DFT results

compound & symmetry & system & measured & theory & remark & result \\
\hline
ZnSiN2 & R3m & - & - & PBE & - & calculated direct band gap 0.738 eV \\
rhombohedral H₂TaBiS₆ & R3 & on the lattice of H2TaNbS6 & - & PBE+D3(BJ) & - & mean nearest-neighbor separation 1.937 Å; ⟨d⟩ from the Bi site to its 6 NNs 2.695 Å \\
orthorhombic GaAlPAs & Pmm2 & -2.4% uniaxial strain along [010], other dimensions held & - & PBEsol & doubtful & ε_s 12.2 \\
trigonal SnSi₇C₄Ge₄ & P3m1 & at 20 GPa & - & optB88-vdW & doubtful: the cells may differ in a second way, such as a distortion that only some of them made, so their differences needn't come from the stated change & density of states within about 0.4 eV of the Fermi energy 0.269 states/eV per atom \\
trigonal CoPdGe & P3m1 & - & - & MACE-MPA-0 (machine-learned potential) & - & elastic tensor component C44 40.52 GPa; isotropic Poisson ratio (VRH) 0.380; longitudinal sound velocity v_l (polycrystalline) 4.333 km/s; transverse sound velocity v_t of the polycrystalline aggregate 1.905 km/s; Debye temperature from elastic constants 265.3 K \\
tetragonal C₃Si & P-4m2 & -2% biaxial strain in the (001) plane & - & RPBE & without LO-TO splitting & highest optical phonon frequency at Γ 1052 1/cm \\
monoclinic HfNbO₄ & Pc & on the lattice of HfVO4 & - & PBEsol & - & mean nearest-neighbor separation 1.979 Å; ⟨d⟩ from the Nb site to its 6 NNs 1.991 Å \\
fcc Ni & - & -1.5% biaxial strain in the (001) plane & unstrained Ni (Fm-3m): ordered moment = 0.62 μB (for Ni, neutron scattering) & WC & - & density of states within about 0.2 eV of the Fermi energy 1.678 states/eV per atom; mean Fermi velocity ⟨v_F⟩ 2.822 10⁵ m/s; spin polarization ratio near the Fermi energy -79.29 %; maximum spin magnetic moment on a single atom 0.680 Bohr magnetons \\
rhombohedral Zn₂NCl & R3m & - & Zn2NCl (Pna21): band gap = 3.21 eV & PBE+D3 & doubtful: the gap is so narrow that the bands may be crossed or inverted & calculated VBM–CBM gap 0.04 eV \\
hexagonal InB₅N₆ & P-62m & at 6 GPa & - & PET-OMAD-S+D3(BJ) (machine-learned potential) & - & V/N 9.0 Å3/atom \\
low cristobalite (SiO₂) & - & - & volume = 14.40 Å³/atom (338 K, diffraction) & Tersoff (force field) & - & V/N 15.3 Å3/atom \\
rhombohedral SnGe₄S₂Se₃ & R3m & +2% biaxial strain in the (10-10) plane & - & PBE & - & calculated direct band gap 0.433 eV \\